First-principles data

1. AuCsS (Cmcm), sulfur-site antimony, 1 in 8: DFT (PBEsol) theoretical largest E$_{g}$ near the Fermi energy 1.236 eV, theoretical occupied-unoccupied gap 0.201 eV
2. FeRb$_{3}$O$_{3}$ (C2/m), iron-site cadmium, 1 in 4: HSE06 hybrid DFT theoretical largest E$_{g}$ near the Fermi energy 1.704 eV, theoretical occupied-unoccupied gap 1.704 eV, net magnetic moment of the simulation cell (spin only) 4 μ_B, maximum spin magnetic moment on a single atom 3.855 μ_B
3. GeSi$_{5}$ (P-6m2): HSE06 hybrid DFT theoretical largest E$_{g}$ near the Fermi energy 0.917 eV, theoretical occupied-unoccupied gap 0.917 eV
4. TlBa$_{2}$KI$_{6}$ (R3), barium-site cesium (site 1 of 2), 1 in 8: CAM-B3LYP theoretical largest E$_{g}$ near the Fermi energy 4.091 eV, theoretical occupied-unoccupied gap 3.026 eV, net magnetic moment of the simulation cell (spin only) 1 μ_B, maximum spin magnetic moment on a single atom 0.264 μ_B
5. Ga$_{4}$PAsSb$_{2}$ (I-4): DD-RSH-CAM theoretical largest E$_{g}$ near the Fermi energy 1.259 eV, theoretical occupied-unoccupied gap 1.259 eV
6. K$_{2}$TeBr$_{6}$ (P2$_{1}$/c), bromine-site sulfur (site 2 of 3), 1 in 24: DSH theoretical largest E$_{g}$ near the Fermi energy 2.248 eV, net magnetic moment of the simulation cell (spin only) 1 μ_B, maximum spin magnetic moment on a single atom 0.251 μ_B [expt.: undoped K2TeBr6 (P21/c): optical gap 2.17 eV (optical)]
7. Zn$_{2}$Cd$_{2}$S$_{3}$Se (P2): TASK theoretical largest E$_{g}$ near the Fermi energy 2.823 eV, theoretical occupied-unoccupied gap 2.823 eV
8. scheelite-type ZrGeO$_{4}$, germanium-site selenium, 1 in 4: HSE06 hybrid DFT theoretical largest E$_{g}$ near the Fermi energy 4.122 eV, theoretical occupied-unoccupied gap 4.122 eV
9. ScYN$_{2}$ (Pmmm), neutral missing yttrium atom (site 1 of 2), 24-atom cell: TASK (remark: doubtful: the moment doesn't fit the electron count, so bands are partly filled on this k-mesh) theoretical largest E$_{g}$ near the Fermi energy 1.168 eV, theoretical occupied-unoccupied gap 0.000 eV
10. tetradymite-type Sb$_{2}$SeTe$_{2}$: HSE06 hybrid DFT theoretical largest E$_{g}$ near the Fermi energy 0.344 eV, theoretical occupied-unoccupied gap 0.344 eV [expt.: band gap 0.34 eV (296 K, optical transmission)]
11. AgC$_{6}$F$_{5}$ (Cmcm), carbon-site boron (site 1 of 4), 8.33% B: DFT-LDA theoretical largest E$_{g}$ near the Fermi energy 2.080 eV, theoretical occupied-unoccupied gap 0.000 eV
12. SnGa$_{2}$ZnN$_{4}$ (I-4), neutral tin-on-zinc antisite defect, 40-atom cell: AM05 theoretical largest E$_{g}$ near the Fermi energy 0.613 eV, theoretical occupied-unoccupied gap 0.000 eV
13. Ni$_{2}$B$_{2}$ClF$_{9}$ (P1), far pair: vdW-DF-cx (remark: not the ground state; doubtful) theoretical largest E$_{g}$ near the Fermi energy 3.022 eV
14. monoclinic double perovskite HfLa$_{2}$MgO$_{6}$, oxygen-site nitrogen (site 1 of 3), 1 in 24: vdW-DF theoretical largest E$_{g}$ near the Fermi energy 3.154 eV, theoretical occupied-unoccupied gap 0.692 eV
15. InNbO4 (P2/c), Zn substituting for In, 1 in 4: HSE06 hybrid DFT theoretical largest E$_{g}$ near the Fermi energy 4.081 eV, theoretical occupied-unoccupied gap 0.312 eV, net magnetic moment of the simulation cell (spin only) 1 μ_B, maximum spin magnetic moment on a single atom 0.397 μ_B
16. SnPb$_{4}$S$_{4}$Se (C2/m): HSE06 hybrid DFT theoretical largest E$_{g}$ near the Fermi energy 0.577 eV, theoretical occupied-unoccupied gap 0.577 eV
17. SnS$_{2}$ (I-42d), tin-site aluminum, 1 in 10: HSE06 hybrid DFT theoretical largest E$_{g}$ near the Fermi energy 2.699 eV, theoretical occupied-unoccupied gap 0.138 eV, net magnetic moment of the simulation cell (spin only) 1 μ_B, maximum spin magnetic moment on a single atom 0.124 μ_B [expt.: undoped SnS2 (hexagonal, P-3m1): band gap 2.3 eV]
18. HgK$_{2}$SeTe (P2$_{1}$/m), selenium-site sulfur, 1 in 6: DD-r²SCANH theoretical largest E$_{g}$ near the Fermi energy 2.088 eV, theoretical occupied-unoccupied gap 2.088 eV
19. delafossite GaAgO$_{2}$ (R-3m): DD-RSH-CAM theoretical largest E$_{g}$ near the Fermi energy 2.559 eV, theoretical occupied-unoccupied gap 2.559 eV [expt.: optical gap 2.38 eV (optical onset)]
20. NbTa$_{2}$SbO$_{10}$ (Cm), neutral missing oxygen atom (site 1 of 8), 28-atom cell: DFT (PBEsol) theoretical largest E$_{g}$ near the Fermi energy 2.277 eV, theoretical occupied-unoccupied gap 2.277 eV
21. SnHf$_{2}$GeO$_{8}$ (Pm), tin-site tantalum, 1 in 4: HSE06 hybrid DFT theoretical largest E$_{g}$ near the Fermi energy 3.427 eV, theoretical occupied-unoccupied gap 0.717 eV, net magnetic moment of the simulation cell (spin only) 1 μ_B, maximum spin magnetic moment on a single atom 0.445 μ_B
22. BaSe2S (P-421m), Rb substituting for Ba, 1 in 8: HSE06 hybrid DFT theoretical largest E$_{g}$ near the Fermi energy 1.954 eV, theoretical occupied-unoccupied gap 0.000 eV
23. AlB4P3As2 (R3m), Sb substituting for As (4-fold site), 1 in 14: evGW@r²SCAN theoretical largest E$_{g}$ near the Fermi energy 1.049 eV, theoretical occupied-unoccupied gap 1.049 eV
24. GaIn$_{3}$Se$_{4}$ (P3m1): HSE06 hybrid DFT theoretical largest E$_{g}$ near the Fermi energy 1.152 eV, theoretical occupied-unoccupied gap 1.152 eV
25. AgTlSnF6 (P312), neutral Ar interstitial, 27-atom cell: HSE06 hybrid DFT theoretical largest E$_{g}$ near the Fermi energy 4.676 eV, theoretical occupied-unoccupied gap 4.676 eV
26. willemite-type Zn$_{2}$GeO$_{4}$, zinc-site aluminum (site 1 of 2), 1 in 12: mBJ theoretical largest E$_{g}$ near the Fermi energy 3.938 eV, theoretical occupied-unoccupied gap 0.000 eV [expt.: undoped Zn2GeO4 (R-3): band gap 4.68 eV]
27. Zn$_{2}$CdBeS$_{4}$ (Cm), sulfur-site nitrogen (site 2 of 8), 12.5% N: HSE06 hybrid DFT theoretical largest E$_{g}$ near the Fermi energy 2.573 eV, theoretical occupied-unoccupied gap 0.000 eV
28. Al$_{4}$In$_{2}$As$_{3}$Sb$_{3}$ (Cm), aluminum-site gallium (site 1 of 4), 6.25% Ga: HSE06 hybrid DFT theoretical largest E$_{g}$ near the Fermi energy 0.961 eV, theoretical occupied-unoccupied gap 0.961 eV
29. Mg$_{2}$NaRbP$_{2}$ (P4mm): DD-RSH-CAM theoretical largest E$_{g}$ near the Fermi energy 2.205 eV, theoretical occupied-unoccupied gap 2.205 eV
30. Zn$_{4}$Mg$_{3}$O$_{7}$ (Imm2), oxygen-site nitrogen (site 4 of 4), 1 in 14: DFT (PBEsol) theoretical largest E$_{g}$ near the Fermi energy 1.084 eV, theoretical occupied-unoccupied gap 0.000 eV
31. Cu$_{2}$ScYO$_{4}$ (P-3m1), oxygen-site sulfur (site 2 of 2), 1 in 16: HSE06 hybrid DFT theoretical largest E$_{g}$ near the Fermi energy 3.572 eV, theoretical occupied-unoccupied gap 3.572 eV
32. V$_{8}$O$_{19}$Br (Cm): HSE06 hybrid DFT theoretical largest E$_{g}$ near the Fermi energy 1.329 eV, theoretical occupied-unoccupied gap 1.022 eV, maximum spin magnetic moment on a single atom 0.699 μ_B